RuSr3NaO6 (R-3c) | r2SCAN meta-GGA | volume 14 Å³/atom; vs experimental value: volume 13.94 Å³/atom (diffraction)
Cs3Pb2Cl7 (I4/mmm) | r2SCAN+rVV10 | volume 37 Å³/atom
LuO2H (P21/m) | r2SCAN meta-GGA | volume 10 Å³/atom
InHoTe2 (R-3m) | r2SCAN+rVV10 | volume 33 Å³/atom
PtCoLa2O6 (R-3) | r2SCAN+U | volume 13 Å³/atom
Mn12P7 (P-6) | r2SCAN meta-GGA | volume 12 Å³/atom
Ni12TiSi3 (P4/mmm) | r2SCAN meta-GGA | volume 11 Å³/atom
ReTlNaCl6 (P-31c) | r2SCAN+rVV10 | volume 29 Å³/atom
Zn3Fe3As4O16 (P21/c) | r2SCAN+U | volume 13 Å³/atom
In3Mg2Li (Cmmm) | r2SCAN meta-GGA | volume 22 Å³/atom
InCuRhMg (F-43m) | r2SCAN meta-GGA | volume 16 Å³/atom
SrCu4Ag (Cmmm) | r2SCAN meta-GGA | volume 17 Å³/atom
PdRhY2 (P4/mmm) | r2SCAN meta-GGA | volume 21 Å³/atom
Cu2MgSnS4 (I-42m) | r2SCAN meta-GGA | volume 21 Å³/atom
InLu2 (P63/mmc) | r2SCAN meta-GGA | volume 26 Å³/atom
Sr2Pd5Au12 (R-3m) | r2SCAN meta-GGA | volume 19 Å³/atom
C12H10CuN6S2 (C2/c) | r2SCAN+rVV10 | volume 11 Å³/atom
Pd5Sr4As5 (Cmcm) | r2SCAN meta-GGA | volume 22 Å³/atom
Pu2RbF8 (C2/m) | r2SCAN meta-GGA | volume 16 Å³/atom
Al3PdSr (I4mm) | r2SCAN meta-GGA | volume 21 Å³/atom
TaRuIrPt (Pmmm) | r2SCAN meta-GGA | volume 15 Å³/atom
Sr5Pt2Au2 (Cmce) | r2SCAN meta-GGA | volume 30 Å³/atom
Li2SrYF8 (I-4) | r2SCAN meta-GGA | volume 13 Å³/atom
Cm3Si2S8Br (C2/c) | r2SCAN meta-GGA | volume 23 Å³/atom